Simulation summary

r²SCAN predicts that NbAsI [P3m1] (remark: doubtful: it includes the strain energy of another functional's geometry) has a formation enthalpy of -0.3 eV atom⁻¹.

GGA-PBE predicts that ordered CdS₀.₅Se₀.₅ [#115] (+2% uniaxial strain parallel to [100]) has a unit cell dimension c of 5.978 Å, a mass density of 4.969 g cm⁻³, a mean distance to the closest neighbouring atom of 2.610 Å, a shortest Cd–neighbor distance in the first coordination shell of 2.587 Å, a d_max from Cd to its first coordination shell of 2.678 Å and a mean lateral strain ε_lat of -0.698 %.

GGA-PBE predicts that BaSrZr2O6 [Amm2] (+0.8% biaxial strain in the (100) plane) has a hole effective mass (harmonic mean over directions) of 1.443 m0, a strain energy of 1.554 meV/atom and a mean biaxial stress (tension positive) of 2.277 GPa.

GGA-PBEsol predicts that HfZrTi2Se8 [C222] (-0.75% biaxial strain in the (010) plane) has an average volume per atom of 23 Å^3/atom.

When MgCl2 (R-3m) is measured, the refractive index is 1.675 (at 589 nm). r²SCAN+D3(BJ)-ATM predicts that alpha-MgCl₂ [#166] has a lowest zone-center optical phonon frequency (negative if imaginary) of 161.1 cm^-1, an average electronic part of the relative permittivity of 2.740, a long-wavelength index of refraction (isotropic average) of 1.655 and a refractive index difference n_e − n_o of -0.070.

In experiments on Ir2P (Fm-3m), a = 5.54 Å (cubic) and the density is 16.163 g/cm³ (x-ray). GGA-PBEsol predicts that Ir₂P [#225] has a cell parameter a of 5.540 Å, a mass density of 16.23 g cm⁻³ and a mean distance to the closest neighbouring atom of 2.399 Å.

Experiment gives unstrained FeB (Pnma) an ordered moment of 1.1 μB (for Fe, 4 K, magnetisation). GGA-PBEsol predicts that FeB [#62] (-4.5% strain along [100], no Poisson relaxation) has an average DOS within approximately ±0.2 eV of the Fermi level of 0.808 states/eV per atom, a spin polarisation near the Fermi level of -82.43 %, a maximum atom-resolved spin moment of 1.075 μ_B, a strain energy of 21.40 meV/atom and a uniaxial tensile stress (negative in compression) of -19.87 GPa.

TPSS gives CoNi₃B₂ [#42] an average DOS within approximately ±0.2 eV of the Fermi level of 0.658 states/eV per atom, a spin polarisation near the Fermi level of -14.45 % and a maximum atom-resolved spin moment of 0.960 μ_B.

Measurements on HfO2 (monoclinic, P21/c) at ambient pressure find a smallest direct gap of 5.61 eV (powder, 300 K, diffuse reflectance). HSE gives c-HfO₂ (at a pressure of 8 GPa) a calculated E_g^dir of 5.516 eV.

WC predicts that YGaAl₂N₄ [#111] has an average electron effective mass of 0.23 m0.

PBE+D3(BJ) predicts that Sb [#221] (remark: doubtful) has an average DOS within approximately ±0.2 eV of the Fermi level of 0.496 states/eV per atom.

MACE-MPA-0 (machine-learned potential) predicts that FeNiB2 [Amm2] (-1.2% biaxial strain in the (001) plane) has a strain energy of 2.790 meV/atom and a mean biaxial stress (tension positive) of -4.851 GPa.

rev-vdW-DF2 predicts that Fe₂PCl [#99] (+2% uniaxial strain parallel to [110]) has a mean lateral strain ε_lat of -0.356 %.

PW91 gives KNaNiF4 [I4mm] (+2% uniaxial strain along [110], other dimensions held) a net magnetization of 0.3 μ_B/atom.

r²SCAN gives CsCl-type RhIn [#221] (remark: doubtful: it includes the strain energy of another functional's geometry) a formation enthalpy of -0.5 eV atom⁻¹.

PET-OMAD-S (machine-learned potential) predicts that Pb6CdZnSe8 [P2/m] has an average volume per atom of 26 Å^3/atom.

MACE-MPA-0 (machine-learned potential) predicts that RuFe2Pd [P4/mmm] has a VRH shear modulus G of 44.60 GPa, a VRH Young's modulus of 122.8 GPa, a c11 of 185.5 GPa, a c12 of 169.0 GPa, a c13 of 159.3 GPa and a c33 of 167.7 GPa.

MACE-MPA-0+D3(BJ) (machine-learned potential) gives InGa5PAs5 [Cm] (+3% biaxial strain in the (010) plane, other dimensions held) a strain energy of 20.75 meV/atom and a mean biaxial stress (tension positive) of 4.377 GPa.

PET-MAD-S 1.6 (machine-learned potential) gives RuCu3Al8 [C222] a VRH shear modulus G of 24.42 GPa and a VRH Young's modulus of 68.28 GPa.

GGA-PBEsol gives CdSnSb2 [I-42d] (+1.5% biaxial strain in the (001) plane, other dimensions held) a strain energy of 3.631 meV/atom and a mean biaxial stress (tension positive) of 1.351 GPa.

GGA-PBE predicts that BaCaTi₂O₆ [#123] has a formation enthalpy of -3.1 eV atom⁻¹.

r²SCAN0 predicts that BiCl [#12] has a calculated E_g^dir of 1.883 eV.

GGA-PBEsol gives CsGeClI₂ [#123] a c33 of 56.31 GPa, a c44 of 11.70 GPa, an isotropic Poisson ratio (VRH) of 0.261, an aggregate compressional wave velocity V_P of 3.083 km s⁻¹, a polycrystalline transverse sound velocity of 1.753 km s⁻¹ and a Debye temperature (elastic) of 175.2 K.

GGA-PBEsol predicts that ordered Ta₀.₅Nb₀.₅As [#44] has a formation enthalpy of -0.6 eV atom⁻¹.

DFT-LDA gives rock-salt SrTe (-1.2% uniaxial strain parallel to [001]) an average volume per atom of 34 Å^3/atom.

MACE-MPA-0 (machine-learned potential) predicts that Cu₂Mn₂AsSb [#99] (remark: not the ground state) has a lowest zone-center optical phonon frequency (negative if imaginary) of 38.00 cm^-1.

In the lab, PbAl2S4 (tetragonal) shows a density of 4.17 g/cm³ (directly measured, not X-ray). GGA-PBEsol gives PbAl₂S₄ [#66] a cell parameter a of 5.919 Å, a cell length b of 10.29 Å, a unit cell dimension c of 10.35 Å, a mass density of 4.105 g cm⁻³, a mean distance to the closest neighbouring atom of 2.369 Å and a shortest Al–neighbor distance in the first coordination shell of 2.248 Å.

SevenNet-l3i5 (machine-learned potential) gives Ge₂SiN₄ [#11] (biaxially strained by +1.5% in the (001) plane, cell otherwise fixed) a strain energy of 7.018 meV/atom and a mean biaxial stress (tension positive) of 6.114 GPa.

revTPSS predicts that InBSb₂ [#115] ((100) plane strained biaxially by +3%) has an average DOS within approximately ±0.2 eV of the Fermi level of 0.261 states/eV per atom and a mean magnitude of the group velocity on the Fermi surface of 5.740 10⁵ m/s.

GGA-PBEsol gives Ba₇CaSn₈O₂₄ [#221] an average electron effective mass of 0.13 m0.

SevenNet-l3i5 (machine-learned potential) gives Ti₃Nb₃Al₂C₄ [#156] (remark: without LO-TO splitting) a highest Γ-point phonon frequency of 655 cm^-1.

DFT-LDA predicts that In₂Ga₃P₂As₃ [#44] (at a pressure of 4 GPa) has an average electron effective mass of 0.05 m0.